Calculated properties

[r2SCANh] tetragonal barium titanate: atomic volume = 12.9 A^3/atom [lab value: volume 12.86 Å³/atom (diffraction)]
[r²SCAN] La8Se7 (space group #225): G = 31 GPa, E = 81 GPa
[GGA-PBE] Al3Gd2Zn (space group #194): formation energy from the elements = -0.46 eV atom⁻¹
[r²SCAN] BeIrNb (space group #62): formation energy from the elements = -0.58 eV atom⁻¹